DFT-PBEsol run on TaNbN2 (Pm), +2% uniaxial strain along [100] finished: electronic DOS in a window of about ±0.4 eV centered on the Fermi energy = 0.133 states/eV per atom, strain energy per atom = 5.867 meV atom⁻¹, uniaxial stress (tension positive) = 8.488 GPa
optB88-vdW run on VN (P63mc) finished: average volume per atom = 10.8 Å³/atom [experiment: VN (Fm-3m): volume 8.79 Å³/atom (diffraction)]
DFT-PBE run on high quartz (SiO2), P = 4 GPa finished: average volume per atom = 13.8 Å³/atom [experiment: SiO2 (P6222) at ambient pressure: volume 13.23 Å³/atom (diffraction)]
rev-vdW-DF2 run on rhombohedral SnHfO3 (R-3) finished: average volume per atom = 17.2 Å³/atom